Computed values

rigid-ion Morse (force field) predicts that NiSiO₃ (R-3) has a cell volume per atom of 9.1 Å³ per atom. DFT-PBEsol gives RhInSn (Ima2) a cell volume per atom of 19.4 Å³ per atom. DFT (LDA) predicts that SnPtS4 (P2/m) has a cell volume per atom of 19.4 Å³ per atom. DFT (r2SCAN) predicts that YAlO3 (Imma) (-1% uniaxial strain along [100]) has a cell volume per atom of 10.1 Å³ per atom. Experimentally, unstrained YAlO3 (P63/mmc) has a volume of 12.34 Å³/atom (diffraction). MACE-MPA-0 (machine-learned potential) gives Ta2V2CN3 (Pmm2) a cell volume per atom of 10.1 Å³ per atom. HSE12s gives SiGe₂ (Pnnm) a cell volume per atom of 18.0 Å³ per atom. DFT (r2SCAN) gives Sr₂SnS₄ (Ama2) a cell volume per atom of 27.3 Å³ per atom. Experimentally, it has a volume of 26.61 Å³/atom (diffraction). MACE-MPA-0 (machine-learned potential) gives ZnIn₂SnO₆ (R3) (ε_[0001] = +1.2%, uniaxial) a cell volume per atom of 12.6 Å³ per atom. r²SCAN+rVV10 gives MoRuP (P-62m) a cell volume per atom of 13.5 Å³ per atom. hybrid DFT (HSE06) predicts that α-WSnO₄ (+1% biaxial strain parallel to (001)) has a cell volume per atom of 14.0 Å³ per atom. Experiment gives unstrained WSnO4 (Pnna) a volume of 13.65 Å³/atom (diffraction). DFT-PBEsol predicts that Hg₂Zn₄S₅Se (R3m) (+1% biaxial strain parallel to (0001)) has a cell volume per atom of 21.9 Å³ per atom. MS-PBEl predicts that Ba₂NiSi₃ (Pmm2) has a cell volume per atom of 24.7 Å³ per atom.